Simulation summary

(0001) Hf1 Pd3 surface (space group #166), thickness t = 4.6 Å by PBEsol → surface energy 1.87 J/m²
Cu1 Ir1 Mg3 Y3 Zn1 (space group #143), neutral magnesium-on-yttrium antisite (MgY), periodic cell with 27 atoms by optB88-vdW → density of states within about 0.4 eV of the Fermi level 0.709 states/eV per atom
Au2 Cu1 Ni3 Sn6 (space group #164), neutral gold-site vacancy (VAu), 36-atom simulation cell, with respect to the elemental phases by PET-OMat-S (machine-learned potential) → formation energy 1.09 eV
B2 PdCu, hafnium substitutional on copper (HfCu), site fraction 1/16 by r2SCAN → substitution energy -3.19 eV
Ta4Ga2N (space group Pbam), neutral N vacancy, 28-atom cell, from the pure elements by r2SCAN → formation energy 3.77 eV
(100) Ca4 Se5 Y1 surface (space group #87), thickness t = 9.2 Å by HSE06 (remark: doubtful: it includes the strain energy of another functional's geometry) → surface energy 0.67 J/m²
(010) Al1 Cu2 Pt1 surface (space group #12), thickness t = 8.3 Å by r2SCAN+D3(BJ)-ATM → surface energy 2.16 J/m²
(100) Au1 Nb1 Ru1 surface (space group #63), thickness t = 4.6 Å by PBEsol → surface energy 2.32 J/m²
(110) Ba1 O3 Sn2 surface (space group #15), thickness t = 10.0 Å by HISS+SOC → calculated band gap 2.01 eV
(100) ordered Sb2Se0.5Te2.5 surface (space group #44), thickness t = 4.3 Å by WC → work function 4.09 eV
Ag2 Cu1 In1 Se4 Ti1 (space group #111) by SCAN (remark: doubtful: the cell and its end members may not have kept one structure) → energy of mixing from Ag3InTiSe4 and Cu3InTiSe4 in the P-43m structure -22.33 meV/atom
Ga2 Ni5 Si1 (space group #139) by HISS → density of states within about 0.2 eV of the Fermi level 0.292 states/eV per atom
Ag9 Ga2 Sn1 (space group #123), neutral gallium-site vacancy (VGa), periodic cell with 24 atoms by r2SCAN (remark: doubtful) → density of states within about 0.4 eV of the Fermi level 0.314 states/eV per atom
Al1 Mg1 Zn1 (space group #157), neutral zinc-site vacancy (VZn) (next to 6 Al and 3 Mg), periodic cell with 27 atoms by PBEsol → density of states within about 0.4 eV of the Fermi level 0.367 states/eV per atom
Pd3 Ta2 (space group #139) by SevenNet-l3i5 (machine-learned potential) → volume 16.3 Å³ per atom
F1 Mo1 O4 Sc1 (space group #12), neutral fluorine interstitial (F_i), periodic cell with 28 atoms by HSE06 → calculated widest gap near the Fermi level 3.234 eV, net spin moment of the cell 1 μB, largest spin moment on one atom 0.267 μB
Co7 Cu4 Ni1 (space group #156), palladium substitutional on cobalt (PdCo) (site 4 of 7), x_Pd = 4.76% by r2SCAN → density of states within about 0.4 eV of the Fermi level 0.671 states/eV per atom, spin polarisation near the Fermi level -52.82 %, net spin moment of the cell 36.35 μB, largest spin moment on one atom 1.890 μB
Na3CrCl6 (space group P-31c), Br substituting for Cl, 1 in 24 by HSE06 → calculated widest gap near the Fermi level 4.046 eV, calculated gap between filled and empty levels 4.046 eV, net spin moment of the cell 12 μB, largest spin moment on one atom 2.898 μB
MgAg2GeS4 (space group Pmn21), Sn substituting for Ge, 1 in 4 by HSE06 → substitution energy -0.02 eV
VCr2 (space group I4/mmm), (001) surface, 8.6 Å film by PBEsol+DMFT → largest lasting moment of a d shell in the paramagnet 2.204 μB, largest instantaneous moment of a d shell 2.951 μB
Rb2PdCl3I (space group Amm2), neutral Rb vacancy, 28-atom cell, from the pure elements by r2SCAN → formation energy 4.54 eV
HgS (space group P42/mnm) by HSE06 → calculated band gap 0.52 eV [observed: HgS (P3221): band gap = 2.0 eV]
Al1 Ir3 V2 (space group #123), cadmium substitutional on aluminum (Cd_Al), site fraction 1/4 by BEEF-vdW → density of states within about 0.4 eV of the Fermi level 0.873 states/eV per atom
(110) Cs3 H6 Ir1 surface (space group #225), thickness t = 6.3 Å by HSE06 → calculated band gap 2.41 eV
Si1 Ta1 Te1 (space group #129), iodine substitutional on tellurium (ITe), site fraction 1/8 by TPSS (remark: doubtful: it includes the strain energy of another functional's geometry) → substitution energy 0.73 eV
AuCu14Al (space group Amm2), neutral Au-on-Cu antisite (site 2 of 7), 48-atom cell by r2SCAN → density of states within about 0.4 eV of the Fermi level 0.295 states/eV per atom
(101) Al2 Nb1 Pt3 surface (space group #123), thickness t = 10.9 Å by r2SCAN → density of states within about 0.2 eV of the Fermi level 0.408 states/eV per atom
(010) ordered PbS0.4Se0.2Te0.4 surface (space group #44), thickness t = 6.2 Å by HSE06 → calculated band gap 1.81 eV
As4 In7 Sb3 (space group #146), mercury substitutional on indium (HgIn) (site 2 of 3), x_Hg = 14.3% by optPBE-vdW → calculated gap between filled and empty levels 0.000 eV
(010) Ca2 O4 Zr1 surface (space group #55), thickness t = 4.9 Å by r2SCAN → ionization potential 5.06 eV
Sc4RhNi2Zn (space group R-3m), Ru substituting for Rh, 1 in 4 by AM05 → density of states within about 0.4 eV of the Fermi level 0.674 states/eV per atom
Ir1 Si1 Sr1 (space group #129) by MACE-MPA-0 (machine-learned potential) (remark: doubtful: it relaxed to a cell whose proportions differ from the given one's by over 8%) → formation energy -0.73 eV per atom